First-principles data

tetragonal zirconium tantalum sulfide ZrTa₄S (P4/nmm) by DFT-r2SCAN -> volume 18 Å3/atom
rhombohedral RhZr₂N₂Se₂ (R3̄m) by DFT-r2SCAN -> volume 16 Å3/atom
triclinic Ca₁₀(CO₃)(PO₄)₆ (P1) by DFT-r2SCAN -> shear modulus 34 GPa, Young's modulus of elasticity 91 GPa
monoclinic CuZn₂₂GaMo₈N₃₂ (Cm) by r2SCANh -> total magnetic moment per atom 0.0 μB/atom
rhombohedral strontium hafnium selenide SrHf₂₀Se₁₂ (R3̄m) by DFT-r2SCAN -> γ (most stable face and termination) 0.61 J m⁻², work function Φ for the most stable facet and termination 3.02 eV
monoclinic gadolinium iridium oxide Gd₂IrO₆ (P2/c) by DFT-r2SCAN -> ΔG(*OH) 0.95 eV, overpotential for water oxidation to O₂ 0.49 V, reaction Gibbs energy ΔG of the OH-to-O step 1.72 eV, unsigned offset of the step free energy ΔG(OH → O) from 1.6 eV 0.12 eV
monoclinic CuO (C2/c) by r2SCAN+U -> shear modulus 29 GPa, Young's modulus of elasticity 80 GPa; vs measured: shear modulus 47 GPa (polycrystal, measured elastic data extrapolated to full density), Young's modulus 125 GPa (polycrystal, measured elastic data extrapolated to full density)
tetragonal Cu₂B₄O₇ (I4₁cd) by r2SCAN+U -> density ρ 3.90 g cm⁻³, decomposition energy (negative if stable) 69 meV/atom
Na2CdSiSe4 (I-4) by HSE06+D3 -> computed band gap 3.1 eV
Hf10C6As5 (P-6m2), (0001) surface by DFT-r2SCAN -> surface formation energy 0.2 J m⁻²
hexagonal Hf₁₉C₁₂Te₅ (P6̄2m) by DFT-r2SCAN -> shear modulus 88 GPa, Young's modulus of elasticity 223 GPa
hexagonal erbium rhodium silicide Er₂RhSi₃ (P6₃/mmc), neutral Er vacancy, Er-rich by DFT-r2SCAN -> defect formation enthalpy ΔH_f 4.5 eV
rhombohedral intermetallic BaSrPt (R3̄m) by rev-vdW-DF2 -> density ρ 5.76 g cm⁻³, decomposition energy (negative if stable) 33 meV/atom, N(E_F) 0.38 per eV per atom
tetragonal KAl(CN₂)₂ (P4̄n2) by DFT-HSE06 -> computed direct gap E_g^dir 4.93 eV
monoclinic Sr₂B₂N₃I (P2₁) by r2SCAN+rVV10, with faces that a learned potential relaxed and DFT didn't -> formation energy of a 5 nm nanoparticle from MLIP-relaxed slabs (no DFT relaxation) -1.274 eV per atom
indium nitride (InN) by r2SCAN+rVV10 -> density ρ 6.92 g cm⁻³, decomposition energy (negative if stable) -128 meV/atom, cohesion energy 3.87 eV per atom; vs measured: density 6.81 g/cm³ (298 K), cohesive energy 3.99 eV per atom (wurtzite)
orthorhombic HfPo₂ (Immm) by r2SCAN+D4 -> total magnetic moment per atom 0.0 μB/atom
cubic BAs (F-43m), (110) surface by DFT-r2SCAN -> surface formation energy 1.6 J m⁻²
cubic Hg₇SnP₄Br₆ (P2₁3), neutral Hg vacancy by r2SCAN+rVV10 -> vacancy-induced change in total magnetic moment 0.00 Bohr magnetons
Rb2GeW3O12 (P4332), (111) surface by DFT-r2SCAN (remark: may be polar) -> surface formation energy 1.0 J m⁻²
orthorhombic strontium zinc nitride SrZn₂N₂ (Pnma) by DFT-HSE06 -> computed direct gap E_g^dir 1.67 eV, computed E_gap with SO coupling 1.67 eV, density ρ 6.20 g cm⁻³, decomposition energy (negative if stable) 63 meV/atom; vs measured: SrZn2N2 (P-3m1): band gap 1.6 eV (powder)
Ca3IrN (Cmcm) by DFT-r2SCAN -> density ρ 5.34 g cm⁻³, decomposition energy (negative if stable) 160 meV/atom, cohesion energy 4.19 eV per atom, N(E_F) 0.19 per eV per atom
(1 0 0) cubic Ba₃NTe surface (Pm3̄m) by DFT-r2SCAN -> surface formation energy 0.1 J m⁻²
monoclinic yttrium bismuth scandium oxide YBi₂ScO₈ (C2/c) by DFT-r2SCAN -> electronic part of the relative permittivity at the r²SCAN level 5.39
tetragonal Tl₆La₄TiTa₄O₂₁ (P4/m) by DFT-HSE06 -> computed direct gap E_g^dir 3.07 eV
Ni3CoO4 (R-3m) by r2SCAN+U -> maximum on-site magnetic moment 2.58 Bohr magnetons, spontaneous magnetization 0.16 T, lowest energy among non-FM spin configurations, referenced to FM -98 meV per magnetic atom
hexagonal copper(I) phosphide (Cu₃P) (P6₃/mmc) by r2SCAN+rVV10 -> density ρ 7.84 g cm⁻³, decomposition energy (negative if stable) 108 meV/atom, cohesion energy 3.97 eV per atom, N(E_F) 0.21 per eV per atom; vs measured: Cu3P (P63cm): density 7.147 g/cm³
CoGa3(BO3)4 (R-3) by DFT-r2SCAN -> total magnetic moment per atom 0.0 μB/atom
monoclinic lanthana (La₂O₃) (C2/m) by DFT-r2SCAN -> shear modulus 18 GPa, Young's modulus of elasticity 46 GPa
BaRhPdInPb (P4/nmm), (201) surface by DFT-r2SCAN -> work function 3.2 eV
tetragonal intermetallic FePt₂ (I4/mmm), neutral Fe vacancy by DFT-r2SCAN -> vacancy-induced change in total magnetic moment -3.21 Bohr magnetons
trigonal vanadium sulfide V₁₇S₃₂ (P3̄m1) by DFT-HSE06 -> computed band gap 0.5 eV